First-principles data

O3Te [P6322] was studied in r2SCAN+rVV10, where its calculated band gap equals 1.0 eV. Experiment gives O3Te (R-3c) a band gap of 3.1 eV (reanalysis of a published diffuse reflectance spectrum).